Simulation summary

[the RPA on the volume (on PBEsol's orbitals)] ordered Cd0.5Zn0.5Te (P-4m2): RPA equilibrium volume = 31.25 Å³/atom
[the RPA on the volume (on PBEsol's orbitals)] lithium oxide (P4/nmm): RPA equilibrium volume = 8.09 Å³/atom; vs measured: Li2O (Fm-3m): volume 8.19 Å³/atom (diffraction)
[the RPA on the volume (on PBEsol's orbitals)] FrIF (I4/mmm): RPA equilibrium volume = 35.13 Å³/atom
[the RPA on the volume (on PBEsol's orbitals)] Li3VS4 (I-42m): RPA equilibrium volume = 20.49 Å³/atom